Computed values

formula  symmetry  case  method  remark  result  measured
pyroxene CaNiGe2O6  -  -  r2SCAN+U  -  largest local moment 1.72 μB; magnetisation μ_0M 0.00 T; FM stabilisation energy against the most favourable competing order -3 meV per magnetic atom  ordered moment 2.09 μB (for Ni, 1.4 K, neutron powder diffraction)
Ce5Nb2O12  C2/m  temperature: 300  Boltzmann equation in PET-OMat, on a structure that the potential relaxed and DFT didn't  without scattering by electrons or spins  b-axis lattice thermal conductivity at room temperature (machine-learned interatomic potential, phonon BTE) 4.23 W/(m K); c-axis lattice thermal conductivity at room temperature from the Boltzmann transport equation with a machine-learned potential 3.41 W/(m K)  -
hexagonal VB2  -  -  r2SCAN  -  logarithmic average phonon frequency ω_log in r2SCAN 43.9 meV; twice the first moment of the Eliashberg function α²F(ω) in r2SCAN 903 meV²  -
AlSiCN  P3m1  (10-11)-oriented surface  r2SCAN+rVV10  may be polar  surface energy 3.48 J m-2  -
Cu2AlBS4  I-4  -  DD-r2SCANH with spin-orbit coupling  -  calculated energy gap 3.15 eV  -
SrPdTeO6  P312  -  r2SCAN  -  cell volume per atom 14.1 A^3/atom  -
BaYCd4  P6/mmm  -  r2SCAN  -  shear modulus μ 19 GPa; Young's modulus E 49 GPa  -
Mg3CdO4  Pmn2_1  -  phonons at Γ and the response to a field (r2SCAN+rVV10)  -  static relative permittivity supplied to AMSET 6.5; effective polar optical phonon energy 74 meV  -
V2B  I4/mcm  (312) surface  r2SCAN  -  surface energy 3.51 J m-2  -
L11 NiCu  -  -  r2SCAN  -  B_0 194 GPa  -
GeSeS  P2_1/c  -  r2SCAN+rVV10  -  B_0 18 GPa  -
CaSn2O4  Imma  (011) surface  r2SCAN  -  surface energy 0.55 J m-2  -
YBiO4  P4/nbm  -  r2SCAN  -  cell volume per atom 13.1 A^3/atom  -
Th2NiC2  I4/mmm  -  r2SCAN+rVV10  -  density 10.50 g cm⁻³; decomposition energy ΔE_d (compound minus competing phases) -58 meV/atom; cohesive energy 7.08 eV/atom; density of states at the Fermi level 0.27 per eV per atom  -
Ni2BiS  Pmma  -  r2SCAN  -  ratio of the second-largest to the largest principal plasma energy 0.52; solar-weighted absorptance of a planar surface 53 %; daylight transmittance at a film thickness of 200 nm 0.00 %; −Re(ε)/Im(ε) at a wavelength of 555 nm 0.00; spectral reflectance at 555 nm 44 %; reflectance contrast between polarisations at 555 nm 19 points  -
InAlSeS2  P6_1  -  an independent-particle absorption spectrum (r2SCAN+rVV10, shifted to HSE06's gap)  -  maximum theoretical power conversion efficiency (PCE) of a solar absorber layer 30 nm thick 1.04 %; calculated absorption onset offset E_onset − E_g 0.24 eV; birefringence at 589 nm 0.006; index of refraction n for 589 nm light 2.53  -
Cd3Mn2Te5  I-4m2  -  r2SCAN  -  B_0 40 GPa  -
MnVO4  Cmcm  temperature: 300  Boltzmann equation in the hybrid HSE06  without scattering by spins  directionally averaged HSE06 κ_L at room temperature 8.99 W/(m K); lattice contribution to the thermal conductivity at room temperature, minimized over direction (Boltzmann equation, HSE06 hybrid functional) 6.39 W/(m K); max-to-min anisotropy ratio of the phonon thermal conductivity at room temperature from HSE06 BTE calculations 1.66  -
Au2Cd3  P-3m1  -  r2SCAN  -  majority-minus-minority spin polarisation of the current 0.00 %; ħω_p (minimum over directions) 7.17 eV; largest plasma energy ħω_p along any direction 7.47 eV; resistivity scaling figure of merit ρ_0 × λ 11.0 10⁻¹⁶ Ω m²; ρλ along the best axis 10.9 10⁻¹⁶ Ω m²; worst-axis ρλ product 11.3 10⁻¹⁶ Ω m²  -
MnNi4  I4/m  -  r2SCAN  -  cell volume per atom 11.1 A^3/atom  -
CaY3Se4  Cmmm  -  r2SCAN+rVV10  -  spectral width of the transparent region above the lowest plasmon frequency 1.02 eV; energy width of the hyperbolic regime 0.00 eV; C* value in CIELAB colour space 65; CIE 1976 lightness (L*) 67; a* (redness/greenness) 20; CIE 1976 colour parameter b* 62  -
Sc6NiTe2  P-62m  (10-10)-oriented surface  r2SCAN+rVV10  -  surface energy 1.02 J m-2  -
La2NiP2  P63/mmc  (10-14) surface, no spin  PBEsol  -  vacuum work function 3.28 eV  -
Sc8RuAg2  C2/m  -  r2SCAN, from the Fermi surface  -  average plasma frequency 1.02 eV  -
Na4Sc3InSi8O24  P2  -  HSE06  -  calculated electronic band gap E_g with SOC included 6.65 eV  -
Ce2OsSi3  Fmmm  -  r2SCAN  -  density 7.61 g cm⁻³; decomposition energy ΔE_d (compound minus competing phases) 61 meV/atom; cohesive energy 5.73 eV/atom; density of states at the Fermi level 0.84 per eV per atom  -
IrPtB  Fdd2  (101)-oriented surface  r2SCAN  -  surface energy 1.72 J m-2  -
Ta2Pd3Se8  Pbam  -  Boltzmann equation in r2SCAN+rVV10  -  fractional contribution of intermode tunnelling to κ_ph at room temperature from the phonon Boltzmann equation in r2SCAN 1.00 %; lattice thermal conductivity anisotropy ratio κ_max/κ_min at room temperature (BTE, r2SCAN) 9.62; κ_lat along the lowest-conductivity axis (T = 300 K, BTE, r²SCAN) 2.15 W/(m K); average relative linewidth ⟨Γ/ω⟩ at room temperature from the r2SCAN phonon Boltzmann equation 0.70 %; average κ_L at room temperature (BTE, r2SCAN) 8.55 W/(m K)  -
InZr4Te8  R-3m  -  r2SCAN  -  magnetization M 0.00 μB per atom  -
HgZn3Te4  Pmn21  -  r2SCAN+rVV10 with the gap of HSE06, with independent particles  -  largest principal value of the long-wavelength refractive index n_∞ 2.86; Wemple–DiDomenico oscillator energy 4.4 eV  -
Na2Zn2Se3  C2/c  -  an independent-particle absorption spectrum (r2SCAN, shifted to HSE06's gap)  -  calculated absorption onset offset E_onset − E_g 0.12 eV  -
La3AgO  Cmcm  -  r2SCAN  -  density 6.97 g cm⁻³; cohesive energy 4.80 eV/atom  -